intermetallic TaCo$_2$Al (110) surface (space group P4/mmm, No. 123), 5.9 Å slab
functional: DFT (r2SCAN)
work function: 4.6 eV

iron nickel selenide FeNiSe$_2$ (space group P$\bar{3}$m1, No. 164), (11$\bar{2}$0)-oriented surface, 5.4 Å slab
functional: DFT-PBEsol
remark: doubtful
work function: 4.9 eV

molybdenum carbide MoC (space group F$\bar{4}$3m, No. 216), (110)-oriented surface, 14.8 Å slab
functional: DFT-PBE
work function: 4.9 eV
measured: MoC (phase not stated): work function = 3.8 eV

Fe3Co (space group Cmmm), (010) surface, 5.9 Å film
functional: DFT-PBEsol
work function: 5.0 eV

tantalum nitride Ta$_4$N$_5$ (space group I4/m, No. 87), (001)-oriented surface, 8.5 Å slab
functional: DFT (r2SCAN)
work function: 3.0 eV

delafossite PdCoO$_2$ (11$\bar{2}$0) surface, 7.0 Å slab
functional: DFT-PBE
work function: 4.5 eV
measured: PdCoO2 (R-3m): work function = 7.8 eV (single crystal, (0001) face, scanning tunnelling microscopy)

intermetallic V$_2$MnFe (110) surface (space group P4/mmm, No. 123), 8.0 Å slab
functional: DFT (LDA)
remark: doubtful
work function: 4.6 eV

3R-CaSi$_2$ (11$\bar{2}$0) surface (space group R$\bar{3}$m, No. 166), 5.7 Å slab
functional: DFT (r2SCAN)
work function: 2.6 eV